| Compound | Space group | experiment | Theory | Atomic volume [Å³/atom] |
|---|---|---|---|---|
| Ba3H4 | P63/mcm | - | DFT (r2SCAN) | 23.3 |
| monoclinic FeMgNiSe4Sn | P21/m, monoclinic | - | r2SCAN+rVV10 | 22.1 |
| Mn4GeSe2 | I4/mmm | - | DFT (r2SCAN) | 21.7 |
| Co3Zn4 | R-3m | - | DFT (r2SCAN) | 12.4 |
| tetragonal LiN2Sb | I-42d, tetragonal | - | DFT (r2SCAN) | 13.2 |
| cubic BaBiO6SrTb | F-43m, cubic | - | DFT (r2SCAN) | 15.8 |
| LiFeP2O7 | P21 | volume = 11.51 Å³/atom (diffraction) | r2SCAN+U | 11.7 |
| orthorhombic BO4W | Amm2, orthorhombic | - | r2SCAN+U | 9.7 |
| HfTa2CoB3 | Cmcm | - | DFT (r2SCAN) | 11.5 |
| monoclinic Al5CaP3 | P21/m, monoclinic | - | DFT (r2SCAN) | 20.5 |
| Cu3Zn2O5 | C2/m | - | DFT (r2SCAN) | 10.0 |
| trigonal Mn3SSe2 | P-3m1, trigonal | - | r2SCAN+rVV10 | 18.7 |